## stannite CuZn2InS4 [I-42m]
r2SCAN results
electronic permittivity by r2SCAN: 6.55

## Cu2ZnSnSe2S2 [Fmm2]
r2SCAN+rVV10 results
shear modulus: 29 GPa
Young's modulus: 76 GPa

## Cu5 O10 V2 [P21/c, No. 14]
r2SCAN+U results
density: 4.84 g/cm³
energy above competing phases: 15 meV/atom
measured: density = 4.96 g/cm³ (stoiberite, calculated from X-ray cell)

## Fe1 Si1 V2 [Ama2, No. 40], (110) facet
r2SCAN results
work function: 4.20 eV

## Al1 Cu1 Te2 [I-42d, No. 122]
QSGW results
calculated band gap: 2.75 eV
measured: band gap = 2.06 eV

## Na3 Sb3 Sn1 [Cm, No. 8]
r2SCAN+rVV10 results
calculated band gap: 0.00 eV

## B1 S2 Tl1 [R-3m, No. 166]
r2SCAN results
net moment: 0.00 μB per atom

## Mn5B3 [I4/mcm], double counting: fixed, kelvin: 600
r2SCAN+DMFT at 600 K with a fixed double counting results
magnetic ions' share of the states at the poorer edge of the gap by DMFT, taken as 0 if there is no gap or a wide band sets it: 0.00 %

## Li1 Pt3 Sc4 [I4/mmm, No. 139], (112) facet
r2SCAN results
surface energy: 1.42 J/m²

## Al2 Ge2 O8 Pb1 [P21/c, No. 14]
HSE06 results
calculated least direct gap: 5.69 eV

## Fe1 Nd3 O6 [Cmc21, No. 36]
HSE06, on the structure from r2SCAN, of the electrons alone, at long wavelengths results
birefringence: 0.039
refractive index: 2.006

## Cr1 S3 V1 [P21/m, No. 11]
r2SCAN results
net moment: 0.00 μB per atom

## SmErO3 [Pnma]
HSE06 results
remark: 4f levels left out
calculated band gap: 6.26 eV

## Al5Sb3Te3 [Pmm2]
G0W0 with spin-orbit coupling results
calculated band gap: 1.89 eV

## Mn6Fe7 [R-3m]
r2SCAN results
elongation of the equilibrium shape: 1.04
flatness of the equilibrium shape: 1
share of the equilibrium shape on its main form of face: 28 %
mean surface energy of the equilibrium shape: 2.125 J/m²
formation energy of a 5 nm particle: 0.245 eV per atom
sphericity of the equilibrium shape: 0.97

## Au1 S4 Ta2 [Imm2, No. 44]
r2SCAN results
energy of formation: -1.01 eV per atom